1. K2SrNb2O7 (I4/mmm, tetragonal): PBEsol bulk modulus 103 GPa
2. BaAgAlF6 (P312), at 3 GPa: HSE06 onset of strong absorption (10 per μm) 8.454 eV, reflectance at 589 nm 3.367 %, refractive index at 589 nm 1.450, extinction coefficient at 589 nm 0.000, refractive index at 193 nm 1.552, extinction coefficient at 193 nm 0.013
3. FeCo7 (Cmmm): PET-OMat-S (machine-learned potential) bulk modulus 178 GPa
4. Sc2PdSi2 (C2/m, monoclinic), +1.2% uniaxial strain along [001]: r2SCAN longest distance from Pd to its first shell of neighbours 2.559 Å, mean transverse strain -0.278 %
5. Nb3C4 (Immm, orthorhombic): PBEsol density of states within about 0.2 eV of the Fermi level 0.451 states/eV per atom, shear modulus (Hill average) 118.4 GPa, Young's modulus (Hill average) 311.2 GPa, Poisson's ratio (Hill average) 0.314, longitudinal speed of sound in a polycrystal 7.573 km/s, transverse speed of sound in a polycrystal 3.941 km/s
6. KAlSTe (I212121, orthorhombic): PBEsol volume 30.2 Å³/atom
7. FeCo9Ni2 (P3m1, trigonal): HSE03 net magnetic moment 1.88 μB/atom
8. cubic spinel MgMn2O4 (Fd-3m): PBEsol net magnetic moment 1.09 μB/atom; vs experiment: MgMn2O4 (phase not stated): saturation moment per atom = 0.029 μB (4.2 K, approximate)
9. TaW3S7Te (P3m1, trigonal), +1.5% uniaxial strain along [11-20]: r2SCAN+D3(BJ) lattice constant a 3.252 Å, lattice constant c 25.07 Å, density 7.772 g/cm³, mean distance to the nearest neighbour 2.445 Å, shortest distance from S to its first shell of neighbours 2.399 Å, longest distance from S to its first shell of neighbours 2.458 Å
10. NbAu2 (P6/mmm, hexagonal): PBEsol volume 17.0 Å³/atom; vs experiment: volume = 16.69 Å³/atom (diffraction)
11. manganese sulfide (P42/mnm, tetragonal), at 10 GPa: r2SCAN computed band gap 0.24 eV
12. KGdRu2O6 (P4/mmm, tetragonal), on the lattice of KLaRu2O6: LAK (remark: doubtful) largest spin moment on one atom 6.715 μB